First-principles data

Calculations on Cs6 Fe4 O9 [No. 5] with DFT (r2SCAN) yield a magnetic moment of 0.00 μB per atom.

Calculations on Ga5 Y3 [No. 43] with DFT-PBE yield a magnetic moment of 0.00 μB per atom.

With HSEsol, we obtain for Na2ThS3 [R-3] a magnetic moment of 0.00 μB per atom.

With DFT (r2SCAN), we obtain for KPb2AcO6 [Pmn21] a magnetic moment of 0.00 μB per atom.

Calculations on Cr1 K1 Te2 [No. 164] with r2SCAN+rVV10 (remark: the magnetic order is undecided) yield a magnetic moment of 0.00 μB per atom.

Calculations on Zr5S9Cl2 [C2/m] with r2SCAN+rVV10 yield a magnetic moment of 0.00 μB per atom.

With DFT (r2SCAN), we obtain for As1 I1 Na4 [No. 141] a magnetic moment of 0.00 μB per atom.

Calculations on N2S3O2·H2O [No. 8] with r2SCAN+D4 yield a magnetic moment of 0.00 μB per atom.

Calculations on K4 O3 Rb2 [No. 12] with hybrid DFT (HSE06) yield a magnetic moment of 0.00 μB per atom.

With hybrid DFT (HSE06), we obtain for La1 Lu1 O3 [No. 161] a magnetic moment of 0.00 μB per atom.

Calculations on As1 Pt1 Y1 [No. 186] with DFT (r2SCAN) yield a magnetic moment of 0.00 μB per atom.

Calculations on K1 O6 Sb1 W1 [No. 46] with DFT (r2SCAN) yield a magnetic moment of 0.00 μB per atom.

With DFT (r2SCAN), we obtain for Be1 O4 V2 [No. 62] (remark: the magnetic order is undecided) a magnetic moment of 0.57 μB per atom.

Calculations on Ni2 O4 Zn1 [No. 88] with r2SCAN+U yield a magnetic moment of 0.29 μB per atom.

With r2SCAN+U+rVV10, we obtain for Cl8 Fe2 Rb3 [No. 38] (remark: the magnetic order is undecided) a magnetic moment of 0.08 μB per atom.

Calculations on Be2 O4 Si1 [No. 148] with hybrid DFT (HSE06) yield a magnetic moment of 0.00 μB per atom.

Calculations on Sr2(BH4)3Cl [Cmcm] with DFT (r2SCAN) yield a magnetic moment of 0.00 μB per atom.

With DFT-PBEsol, we obtain for As3 Mo1 Na3 Rh2 [No. 11] a magnetic moment of 0.00 μB per atom.

With DFT (r2SCAN), we obtain for VMnCoGa [F-43m] a magnetic moment of 0.00 μB per atom. As measured, VMnCoGa (alloy, Fm-3m) has a saturation moment per atom of 0.0925 μB (5 K, magnetization).

Calculations on Li5 Pd1 [No. 194] with DFT-PBE yield a magnetic moment of 0.00 μB per atom.

Calculations on Au3 F13 K4 [No. 12] with DFT (r2SCAN) yield a magnetic moment of 0.00 μB per atom.

With DFT (r2SCAN), we obtain for Ba2 C1 O6 Si1 [No. 4] a magnetic moment of 0.00 μB per atom.

Calculations on CrSe [P4/nmm] with DFT-PBEsol (remark: the magnetic order is undecided) yield a magnetic moment of 0.18 μB per atom.

Calculations on Al1 Cs2 F6 Na1 [No. 225] with r2SCAN+rVV10 yield a magnetic moment of 0.00 μB per atom.

Calculations on Bi2 Ca1 O6 [No. 162] with DFT-PBE yield a magnetic moment of 0.00 μB per atom.

With r2SCAN+U, we obtain for Cd2 Fe3 Mg1 O8 [No. 12] a magnetic moment of 0.00 μB per atom.

Calculations on Al1 Cs1 Mo2 O8 [No. 164] with DFT-PBE yield a magnetic moment of 0.00 μB per atom.

With r2SCAN+rVV10, we obtain for Ac2HfSeS4 [Pmc21] a magnetic moment of 0.00 μB per atom.

Calculations on KHg [P-1] with DFT (r2SCAN) yield a magnetic moment of 0.00 μB per atom.

With DFT (r2SCAN), we obtain for In1 Li3 O3 [No. 163] a magnetic moment of 0.00 μB per atom.

With r2SCAN+U, we obtain for Cu1 Ni2 O3 [No. 5] a magnetic moment of 0.00 μB per atom.

With DFT (r2SCAN), we obtain for LaMnPO [P4/nmm] a magnetic moment of 0.00 μB per atom.